DFT results

At the LDA level, tetragonal barium metatitanate [P4mm] shows a mean electronic relative permittivity of 6.282, a long-wavelength refractive index (mean over directions) of 2.506 and a birefringence (extraordinary less ordinary index) of -0.133. In the lab, it shows an electronic permittivity of 5.3 (tetragonal perovskite, single crystal, ellipsometry), a refractive index of 2.365 (at 546 nm) and a size of the birefringence of 0.097 (single crystal, at 450 nm).

According to PBEsol, rock salt aluminium nitride has a mean electronic relative permittivity of 5.192. When AlN (P63mc) is measured, the electronic permittivity is 4.6.

According to PBE, tetragonal Ti2PbBaO6 [P4mm] has a mean electronic relative permittivity of 6.194, a long-wavelength refractive index (mean over directions) of 2.489 and a birefringence (extraordinary less ordinary index) of -0.210.

According to PBEsol, ZnSiN2 [P3m1] (remark: doubtful) has a mean electronic relative permittivity of 5.983.

At the PBE level, zinc blende cadmium monosulfide (remark: doubtful) shows a mean electronic relative permittivity of 6.243 and a long-wavelength refractive index (mean over directions) of 2.499. Experiment gives CdS (F-43m) an electronic permittivity of 5.27 (zincblende) and a refractive index of 2.5 (hawleyite, at 589 nm).

According to PBE, tausonite (strontium titanium trioxide) has a mean electronic relative permittivity of 6.233. Experiment gives it an electronic permittivity of 5.2 (perovskite).

According to PBE, cubic aluminium antimonide [F-43m] (remark: doubtful) has a mean electronic relative permittivity of 12.07 and a long-wavelength refractive index (mean over directions) of 3.474. As measured, it has an electronic permittivity of 10.24 (300 K) and a refractive index of 3.4 (approximate).

At the PBEsol level, NaCl-type rubidium bromide shows a mean electronic relative permittivity of 2.586, a long-wavelength refractive index (mean over directions) of 1.608 and a birefringence (extraordinary less ordinary index) of 0.000. As measured, it has an electronic permittivity of 2.33 (rock-salt, square of optical refractive index) and a refractive index of 1.553 (single crystal, at 589 nm, 298 K).

At the PBE level, h-MgO [P63/mmc] shows a mean electronic relative permittivity of 3.014. Experimentally, MgO (NaCl type, Fm-3m) has an electronic permittivity of 2.95 (infrared reflectivity oscillator fit).

At the PBEsol level, cubic calcium difluoride [Fm-3m] shows a mean electronic relative permittivity of 2.308, a long-wavelength refractive index (mean over directions) of 1.519 and a birefringence (extraordinary less ordinary index) of 0.000. In experiments on it, the electronic permittivity is 2.06 and the refractive index is 1.434 (fluorspar, at 589 nm). In experiments on CaF2 (Fm-3m), the size of the birefringence is 0.0025 (evaporated film, from columnar microstructure, optic axis normal to film).

According to PBEsol, rhombohedral Cu3TeS3Cl [R3m] (remark: doubtful) has a mean electronic relative permittivity of 10.54 and a long-wavelength refractive index (mean over directions) of 3.247.

According to r2SCAN, triclinic Al2GaInSc8N12 [P-1] (remark: doubtful) has a mean electronic relative permittivity of 8.201 and a long-wavelength refractive index (mean over directions) of 2.864.

According to PBEsol, trigonal ordered Ga0.5Al0.5N [P3m1] has a mean electronic relative permittivity of 5.234, a long-wavelength refractive index (mean over directions) of 2.288 and a birefringence (extraordinary less ordinary index) of 0.039. In the lab, Ga0.5Al0.5N (alloy, P63mc) shows an electronic permittivity of 4.4 (film, in the basal plane, infrared ellipsometry).

At the LDA level, orthorhombic ordered Ta0.5Nb0.5N [Imm2] (remark: doubtful) shows a mean electronic relative permittivity of 22.98 and a long-wavelength refractive index (mean over directions) of 4.794.

At the revPBE level, monoclinic BiAgO2 [C2/c] shows a mean electronic relative permittivity of 7.663 and a long-wavelength refractive index (mean over directions) of 2.768.

According to r2SCAN, orthorhombic SnMg2Se3 [Immm] (remark: doubtful) has a mean electronic relative permittivity of 11.22 and a long-wavelength refractive index (mean over directions) of 3.350.

According to PBEsol, TiSi2C3 [Cmc21] (remark: doubtful) has a mean electronic relative permittivity of 11.43 and a long-wavelength refractive index (mean over directions) of 3.380.

According to PBEsol, zinc blende aluminum monophosphide [F-43m] (at 3 GPa) has a mean electronic relative permittivity of 8.296, a long-wavelength refractive index (mean over directions) of 2.880 and a birefringence (extraordinary less ordinary index) of 0.000. In experiments on AlP (F-43m) at ambient pressure, the electronic permittivity is 7.5 (300 K) and the refractive index is 2.95 (at the band-gap energy).

According to r2SCAN, trigonal ordered Mg0.5Cd0.25Zn0.25O [P3m1] (at 1.5 GPa) has a mean electronic relative permittivity of 3.688.

At the PBE level, tetragonal InYN2 [P4/nmm] (remark: doubtful) shows a mean electronic relative permittivity of 10.02.

According to PBE, beta-copper monochloride (remark: doubtful) has a mean electronic relative permittivity of 5.228. Measurements on CuCl (F-43m) find an electronic permittivity of 3.57 (square of refractive index).

At the PBEsol level, trigonal MgGeZnO3 [P3m1] (remark: doubtful) shows a mean electronic relative permittivity of 5.983.

At the PBE level, wurtzite CuI [P63mc] (remark: doubtful) shows a mean electronic relative permittivity of 6.185 and a long-wavelength refractive index (mean over directions) of 2.487. Measurements on CuI (F-43m) find an electronic permittivity of 5.5 (optical dielectric constant). Measurements on CuI (marshite, zincblende, F-43m) find a refractive index of 2.313 (at 656 nm).

At the PBE level, w-boron nitride shows a mean electronic relative permittivity of 4.607. In experiments on BN (phase not stated), the electronic permittivity is 4.5.